Calculated properties

DFT (r2SCAN) gives HgBeSe$_{2}$ (space group I$\bar{4}$2d, tetragonal) (temperature: 300, carriers: holes, doping: 19) a ratio of the best axis's peak power factor with holes at 300 K by AMSET to the worst axis's at that doping of 1.2, a peak figure of merit with holes at 300 K for an assumed lattice of 0.28, a holes' deformation potential of 1.5 eV, an electronic permittivity, as AMSET was given it of 7.9 and a static permittivity, as AMSET was given it of 15.5. DFT (r2SCAN) gives Th3IrSe2 (space group C2/m) a shear modulus of 37 GPa and a Young's modulus of 96 GPa. Experiment gives Al2Si2O5(OH)4 (P1) a bulk modulus of 66.39 GPa (powder, synchrotron X-ray diffraction in a diamond anvil cell to 3 GPa). r2SCAN+D4 predicts that kaolinite Al$_{2}$Si$_{2}$O$_{5}$(OH)$_{4}$ has a bulk modulus of 69 GPa. DFT (r2SCAN) gives Pd$_{2}$In$_{3}$ (space group P$\bar{3}$m1, trigonal) a shear modulus of 44 GPa and a Young's modulus of 115 GPa. DFT (r2SCAN) gives the (001) surface of Sr2Cd6In (space group Cmcm) a work function of 3.78 eV. DFT (r2SCAN) predicts that Ti$_{3}$MoGa$_{2}$ (space group P$\bar{3}$m1, trigonal) has a density of 6.75 g/cm³, an energy above competing phases of -45 meV/atom, a cohesive energy of 4.73 eV/atom and a states at Fermi level of 0.44 per eV per atom. r2SCAN+rVV10 gives Nb6PtGe (space group Pm-3) a shear modulus of 87 GPa and a Young's modulus of 227 GPa. DFT (r2SCAN) predicts that Ti$_{3}$NiZn$_{2}$ (space group P4mm, tetragonal) has a density of 6.29 g/cm³, an energy above competing phases of 44 meV/atom, a cohesive energy of 3.87 eV/atom and a states at Fermi level of 0.53 per eV per atom. hybrid DFT (HSE06) predicts that perovskite strontium hafnium sulfide has a calculated least direct gap of 2.31 eV and a calculated band gap with spin-orbit coupling of 2.21 eV. r2SCAN+rVV10 predicts that ordered Mg$_{0.5}$Cd$_{0.5}$Se (space group P$\bar{4}$m2, tetragonal) has a lattice thermal conductivity in its best direction at 300 K by the Boltzmann equation in r2SCAN of 7.21 W/(m K) and a rise in the lattice thermal conductivity in r2SCAN with dispersion forces at 300 K with one isotope of each element of 3.17 %. r2SCAN+U gives Sr$_{2}$Ti$_{3}$O$_{8}$ (space group C2/m, monoclinic) an energy of formation of -3.38 eV/atom. DFT (r2SCAN) predicts that Sc$_{3}$Ru$_{2}$Ge$_{3}$ (space group Cmcm, orthorhombic) has a shear modulus of 64 GPa and a Young's modulus of 164 GPa. r2SCAN+rVV10 gives Cd$_{3}$BeTe$_{4}$ (space group P$\bar{4}$3m, cubic) an energy of formation of -0.48 eV/atom. r2SCAN+U predicts that Al$_{2}$Si$_{2}$O$_{7}$ (space group C2/c, monoclinic) has a shear modulus of 88 GPa and a Young's modulus of 220 GPa. DFT (r2SCAN) gives cubic BaNbO$_{3}$ a net moment of 0.00 μB/atom. DFT (r2SCAN) gives Fe$_{5}$B$_{6}$ (space group Cmmm, orthorhombic) a net moment of 0.83 μB/atom. Boltzmann equation in r2SCAN, with Cd's mass set to 65.4 gives CdZnTeSe (space group R3m, rhombohedral) (temperature: 300, mass of: Cd, mass: 65.4) a mean lattice thermal conductivity at 300 K by the Boltzmann equation in r2SCAN, with one element's mass changed of 8.27 W/(m K), a lattice thermal conductivity in its best direction at 300 K by the Boltzmann equation in r2SCAN, with one element's mass changed of 8.68 W/(m K), a lattice thermal conductivity in its worst direction at 300 K by the Boltzmann equation in r2SCAN, with one element's mass changed of 7.43 W/(m K), a ratio of the best direction's lattice thermal conductivity to the worst's at 300 K by the Boltzmann equation in r2SCAN, with one element's mass changed of 1.17, a mean lattice thermal conductivity with one isotope of each element at 300 K by the Boltzmann equation in r2SCAN, with one element's mass changed of 8.44 W/(m K) and a mean width of the phonons, as a share of their frequency, at 300 K by the Boltzmann equation in r2SCAN, with one element's mass changed of 1.38 %. DFT (r2SCAN) gives Zr3ON (space group R-3) a density of 6.99 g/cm³, an energy above competing phases of 38 meV/atom, a cohesive energy of 6.89 eV/atom and a states at Fermi level of 0.50 per eV per atom. hybrid DFT (HSE06) gives Ba$_{2}$Sc$_{2}$O$_{5}$ (space group Ima2, orthorhombic) a calculated least direct gap of 4.32 eV, a density of 5.05 g/cm³ and an energy above competing phases of 23 meV/atom. DFT (r2SCAN) gives tetragonal neodymium copper germanide NdCu2Ge2 (space group I4/mmm) a density of 7.94 g/cm³, an energy above competing phases of -80 meV/atom and a states at Fermi level of 0.24 per eV per atom. r2SCANh predicts that Ni3O(OH)4 (space group Pnma) has a calculated least direct gap of 2.50 eV, a density of 3.98 g/cm³ and an energy above competing phases of 42 meV/atom. the Boltzmann equation for a metal (r2SCAN, scaled by Ziman's formula, with PBEsol's spin-orbit correction) predicts that Sc$_{3}$IrO (space group Cmcm, orthorhombic) has a phonon-limited resistivity at 77 K by Ziman's formula in r2SCAN, with any correction for spin-orbit coupling of 14.53 μΩ cm. Experimentally, Pd2Sn (Pnma) has a density of 11.08 g/cm³ (paolovite, calculated from cell, X-ray). DFT (r2SCAN) gives orthorhombic Pd$_{2}$Sn a density of 10.92 g/cm³, an energy above competing phases of -12 meV/atom, a cohesive energy of 4.35 eV/atom and a states at Fermi level of 0.36 per eV per atom. r2SCANh gives K$_{2}$SrTi$_{10}$O$_{22}$ (space group Cm, monoclinic) (remark: without LO-TO splitting) a top optical phonon of 985 cm-1.